- tetragonal Ta3Ba2Li2O10 (I4/mmm), spin-paired calculation: r2SCAN meta-GGA formation energy -3.07 eV per atom
- orthorhombic Ag2Ca (Imma): r2SCAN meta-GGA formation energy -0.28 eV per atom; vs lab value: formation enthalpy = -72.31 kJ/mol (KHg2 type, solution calorimetry)
- trigonal In2Ta2C (P-3m1): r2SCAN meta-GGA formation energy -0.23 eV per atom
- monoclinic CuCs2HS2 (P21/m): r2SCAN+rVV10 formation energy -0.90 eV per atom
- orthorhombic CoPrSi2 (Cmcm): r2SCAN meta-GGA formation energy -0.69 eV per atom
- EuMgF4 (Cmc21): r2SCAN meta-GGA formation energy -3.94 eV per atom
- YPt3S4 (Pm-3n): r2SCAN+rVV10 formation energy -1.00 eV per atom
- monoclinic PaGdBa2O6 (P21/c): r2SCAN meta-GGA formation energy -3.60 eV per atom
- hexagonal CrGdGe3 (P63/mmc): r2SCAN meta-GGA formation energy -0.39 eV per atom
- K2Cu9S6 (P1): r2SCAN meta-GGA formation energy -0.45 eV per atom
- ordered spinel Mn3NiO8: r2SCAN+U formation energy -1.49 eV per atom
- hexagonal Pt2La (P63/mmc): r2SCAN meta-GGA formation energy -1.08 eV per atom
- tetragonal ZrYSb (P4/nmm): DFT (PBE) formation energy -0.84 eV per atom
- Y2Cu10Sb2H (P-4m2): r2SCAN meta-GGA formation energy -0.27 eV per atom
- cubic Laves phase Be2Cu: DFT (PBE) formation energy -0.14 eV per atom
- orthorhombic BiCd2O6P (Cmc21): r2SCAN meta-GGA formation energy -1.80 eV per atom
- monoclinic CaSrLi2N2 (P21/m): r2SCAN meta-GGA formation energy -0.69 eV per atom
- rhombohedral Co3TeO6 (R3): r2SCAN+U formation energy -1.29 eV per atom
- rock-salt LaAs (Fm-3m): DFT (PBE) formation energy -1.57 eV per atom; vs lab value: formation enthalpy = -73 kcal/mol (NaCl structure)
- KPb4LaF12 (C2/m): r2SCAN meta-GGA formation energy -3.04 eV per atom
- TaVO5 (Pnma): r2SCAN meta-GGA formation energy -2.83 eV per atom
- Cu2CdSnTe4 (I-42m): HSE06+D3 formation energy -0.25 eV per atom
- rhombohedral AlDyO3 (R-3c): r2SCAN meta-GGA formation energy -3.65 eV per atom; vs lab value: AlDyO3 (perovskite, Pnma): formation enthalpy = -1794.6 kJ/mol (298 K)
- monoclinic Pt4IrRh6 (C2/m): r2SCAN meta-GGA formation energy -0.03 eV per atom